Calculated properties

1. ReRuBr2Cl4 (No. 12): r2SCAN+rVV10 average volume per atom 24.7 Å³/atom
2. CuTe2Cl (No. 18): r2SCAN+rVV10 average volume per atom 28.4 Å³/atom; vs expt.: CuTe2Cl (P21/c): volume 27.39 Å³/atom (diffraction)
3. K3CrO4 (I-42m): DFT-r2SCAN average volume per atom 18.2 Å³/atom
4. IrAgRb2Br6 (No. 225): r2SCAN+rVV10 average volume per atom 29.2 Å³/atom
5. AlGaFe2 (No. 139): DFT-r2SCAN average volume per atom 12.9 Å³/atom
6. Ni3CuO4 (No. 12): DFT-r2SCAN average volume per atom 9.2 Å³/atom
7. Mn2La2O3Se2 (No. 139): r2SCAN+rVV10 average volume per atom 17.7 Å³/atom
8. Fe2O3 (Cmc21): DFT-PBE average volume per atom 15.9 Å³/atom; vs expt.: Fe2O3 (R-3c): volume 10.04 Å³/atom (diffraction)
9. TaTe4 (No. 124): r2SCAN+rVV10 average volume per atom 29.4 Å³/atom; vs expt.: TaTe4 (P4cc): volume 28.89 Å³/atom (diffraction)
10. CrLa2O6 (No. 15): DFT-r2SCAN average volume per atom 14.2 Å³/atom; vs expt.: volume 14.26 Å³/atom (diffraction)
11. TiScAs (No. 139): DFT-PBE average volume per atom 18.0 Å³/atom
12. Ga8CoV (No. 227): DFT-r2SCAN average volume per atom 17.7 Å³/atom
13. Li6GeO (R-3m): DFT-r2SCAN average volume per atom 14.0 Å³/atom
14. GeSb4Te4 (No. 164): vdW-DF3-opt2 average volume per atom 30.9 Å³/atom
15. La2Co4Ge3Sb (Amm2): DFT-r2SCAN average volume per atom 18.1 Å³/atom
16. WTl4O5 (No. 82): DFT-r2SCAN average volume per atom 22.6 Å³/atom
17. W4TaEuB4 (No. 83): DFT-r2SCAN average volume per atom 12.4 Å³/atom
18. KY(SO4)2 (R-3): DFT-HSE06 average volume per atom 15.6 Å³/atom
19. CrAsS4 (C2/m): DFT-PBE average volume per atom 24.8 Å³/atom
20. RhFeGe (No. 216): DFT-r2SCAN average volume per atom 15.9 Å³/atom
21. Zn3As2 (No. 224): DFT-HSE06 average volume per atom 20.5 Å³/atom; vs expt.: volume 19.61 Å³/atom (diffraction)
22. Fe2Mn6ScGe4 (No. 65): DFT-r2SCAN average volume per atom 15.2 Å³/atom
23. BaPt(BO3)2 (R-3): r2SCAN+rVV10 average volume per atom 12.4 Å³/atom
24. Na2MnCl4 (Pbam): DFT-r2SCAN average volume per atom 22.5 Å³/atom; vs expt.: volume 22.66 Å³/atom (diffraction)
25. Li2Ni3F12 (P2): DFT-r2SCAN average volume per atom 10.5 Å³/atom
26. PdTa8Se (No. 129): r2SCAN+rVV10 average volume per atom 17.9 Å³/atom
27. Cr2NiO7 (No. 4): r2SCAN+U average volume per atom 14.9 Å³/atom
28. Y4P3 (No. 166): r2SCANh average volume per atom 25.1 Å³/atom
29. Cs3KPb4 (P-4n2): DFT-r2SCAN average volume per atom 51.8 Å³/atom
30. β-NaFeO2-type MgSiN2: DFT-r2SCAN average volume per atom 10.6 Å³/atom
31. OsFeTiSi (No. 216): DFT-r2SCAN average volume per atom 12.5 Å³/atom
32. TaBi3O7 (No. 2): DFT-r2SCAN average volume per atom 14.9 Å³/atom